Computed values

With DFT-HSE06, we obtain for V(S)^{0} (site 2 of 4) in AgRb2PS4 in P-1 (32-atom supercell) a calculated widest gap in the density of states around E_F of 3.275 eV and a calculated energy of the lowest unoccupied state relative to the highest occupied state of 3.275 eV. As measured, undoped AgRb2PS4 (P-1) has a band gap of 2.6 eV (298 K, diffuse reflectance).
With DFT-PBEsol, we obtain for GaRhMg in P31m an electronic density of states near the Fermi level (within about 0.4 eV) of 0.406 states/eV per atom.